DFT results

HSE06 run on Sn4Te3S [Cmc21] finished: calculated VBM–CBM gap = 0.89 eV
PBEsol run on ordered Zn0.625Hg0.375Se0.5Te0.5 [Cm, monoclinic] finished: calculated VBM–CBM gap = 0.00 eV
r²SCAN run on MnAu2Zn [Fm-3m, cubic], (110) face, thickness t = 8.9 Å finished: calculated VBM–CBM gap = 0.00 eV
HSE06 run on CaAu5GaGe [Imm2] finished: calculated VBM–CBM gap = 0.00 eV
HISS run on TaMo [C2/m, monoclinic], (100) face, thickness t = 4.0 Å finished: calculated VBM–CBM gap = 0.00 eV
HSE06 run on YTiGe [I4/mmm, tetragonal], (100) face, thickness t = 8.0 Å finished: calculated VBM–CBM gap = 0.00 eV
r²SCAN run on Nb8V2Mo, (100) film, about 8 Å thick (on the ordered crystal's own axes), with Ti for the outermost V finished: calculated VBM–CBM gap = 0.00 eV
r²SCAN+D4 run on SrCuO6I [P312] finished: calculated VBM–CBM gap = 1.18 eV
HSE06 run on LaRhGa [P4/nmm] finished: calculated VBM–CBM gap = 0.00 eV
HSE06 run on wolframite-type indium orthoniobate, (001) face, thickness t = 7.7 Å finished: calculated VBM–CBM gap = 4.19 eV
HSE06 run on BaZrO3 [R-3c] finished: calculated VBM–CBM gap = 4.74 eV; vs measured: BaZrO3 (Pm-3m): optical gap 4.76 eV (assuming an indirect gap, at an unstated temperature, from a Tauc plot of transmission, on a single crystal)
HSE06 run on Y3ZnGa2 [P4/mmm, tetragonal], (110) face, thickness t = 9.9 Å finished: calculated VBM–CBM gap = 0.00 eV
HSE06 run on LiBaSr3B3N6 [R-3m, rhombohedral] finished: calculated VBM–CBM gap = 3.37 eV
HSE06 run on HfGeTe [P4/nmm, tetragonal] finished: calculated VBM–CBM gap = 0.00 eV
PBEsol run on HgSnSe [P3m1], (11-20) surface, 6.2 Å film finished: calculated VBM–CBM gap = 0.28 eV
v2-sregTM run on CaC6 [R-3m, rhombohedral], (10-10) face, thickness t = 5.0 Å finished: calculated VBM–CBM gap = 0.00 eV; vs measured: bulk CaC6 (R-3m): band gap 0 eV (a metal, no gap)
PBEsol run on Ca5Au4Ge [P4/mmm], (101) surface, 10.4 Å film finished: calculated VBM–CBM gap = 0.00 eV
HSE06 run on ordered In0.2Ga0.8P0.2As0.8 [Imm2, orthorhombic], (010) face, thickness t = 4.0 Å finished: calculated VBM–CBM gap = 2.07 eV
r²SCAN run on Sr2NiO4 [I4/mmm, tetragonal] finished: calculated VBM–CBM gap = 0.00 eV
HSEsol run on Sc4BBrCl4 [C2/m, monoclinic], (010) face, thickness t = 3.6 Å finished: calculated VBM–CBM gap = 0.91 eV
HSE12s run on Zr2O [P4_2/mnm, tetragonal], (001) face, thickness t = 9.8 Å finished: calculated VBM–CBM gap = 0.00 eV
HSE06 run on TiTaNi2Al4 [Pmm2, orthorhombic] finished: calculated VBM–CBM gap = 0.00 eV
HSE06 run on Rb2TeO2F4, (110) film, about 10 Å thick ({10-10} on the underlying hexagonal axes), with K for the outermost Rb finished: calculated VBM–CBM gap = 5.03 eV
r²SCAN run on SrAgCu2Sb2 [P-3m1], (10-10) surface, 3.8 Å film finished: calculated VBM–CBM gap = 0.00 eV